Calculated properties

We ran MACE-MPA-0 (machine-learned potential) on the (10-10) surface of Ti2HfCN2 in P-3m1 (8.0 Å film) and found that its surface energy is 2.94 J/m².
We ran DFT (PBEsol) on a neutral Ni vacancy (V_Ni) in Ni4AlLiSe8 in I-4m2 (28-atom supercell, elemental reference states) and found that its formation energy E_f is 1.80 eV.
When the (110) surface of LiAg2Cd in Fm-3m (9.1 Å film) is calculated with DFT (PBEsol), the mean nearest-neighbour distance is 2.771 Å, the separation of the film's two opposite outermost atomic planes is 7.649 Å and the smallest interatomic separation is 2.765 Å.
When a substitutional Pd impurity at the Rh site (Pd_Rh) in RhLaSi3 in I4mm (x_Pd = 11.1%) is calculated with DFT (PBEsol), the N(E) within ~0.4 eV of E_F is 0.339 states/eV per atom.
We ran optB88-vdW on ordered Ta0.5Nb0.5C in P4/mmm and found that its N(E) within ~0.2 eV of E_F is 0.336 states/eV per atom and its Fermi velocity averaged over the Fermi surface is 8.639 10⁵ m/s.
We ran DFT (PBEsol) on W3Ti2 in C2/m and found that its unit cell dimension a is 13.02 Å, its cell parameter along the b axis is 4.428 Å, its unit-cell parameter c is 2.742 Å, its crystallographic density D_x is 13.75 g/cm3, its mean nearest-neighbour distance is 2.688 Å and its conventional-cell β is 98.74 °.
When a two-dimensional crystal of Td-WSe2 (1-layer slab) is calculated with PBE+D3(BJ), the electron work function is 4.91 eV. As measured, WSe2 (P63/mmc) has a work function of 3.95 eV (monolayer, film, UPS).
We ran MACE-MPA-0+D3(BJ) (machine-learned potential) on TiZr2HfO8 in C222 and found that its E_form is -3.49 eV atom⁻¹.